monoclinic SrLiSbS3 (P21/c) by MACE-MPA-0 (machine-learned potential) -> E_f -1.17 eV per atom
hexagonal Ag-Mg compound AgMg2 (P63/mmc) by PET-OMAD-S (machine-learned potential) -> E_f 0.17 eV per atom
monoclinic titanium iridium silicide (TiIrSi2) (P21/m) by WC (remark: doubtful: it includes the strain energy of another functional's geometry) -> E_f -0.65 eV per atom
orthorhombic InBAlAs3 (Imm2) by revPBE+D3(BJ) (remark: doubtful: it includes the strain energy of another functional's geometry) -> E_f 0.06 eV per atom
delta-Ni2Al3 (P-3m1) by SevenNet-0 (machine-learned potential) -> E_f -0.63 eV per atom [expt.: formation enthalpy -283 kJ/mol (δ, 298 K)]
ZrPtSi (Pnma) by PW91 (remark: doubtful: it includes the strain energy of another functional's geometry) -> E_f -1.14 eV per atom
rhombohedral ordered Sn0.25Ge0.75 (R3m) by r2SCAN+D3(BJ)-ATM (remark: doubtful: it includes the strain energy of another functional's geometry) -> E_f 0.07 eV per atom
M'-YTaO4 (P2/c) by DFT (LDA) (remark: doubtful: it includes the strain energy of another functional's geometry) -> E_f -3.77 eV per atom [expt.: formation enthalpy -2067 kJ/mol (M' monoclinic, powder, 298 K, oxide melt solution calorimetry with literature oxide enthalpies)]
monoclinic tantalum niobium oxide (TaNbO5) (P21/m) by DFT-PBE (remark: doubtful: it includes the strain energy of another functional's geometry) -> E_f -2.80 eV per atom
BaSrCd4P4 (C2/m) by DFT-PBEsol -> E_f -0.62 eV per atom
monoclinic gallium scandium indium nitride (Ga2Sc3InN6) (Cm) by PET-OMAD-S (machine-learned potential) -> E_f -1.01 eV per atom
monoclinic ordered In0.4Ga0.6As (C2) by DFT (r2SCAN) -> E_f -0.42 eV per atom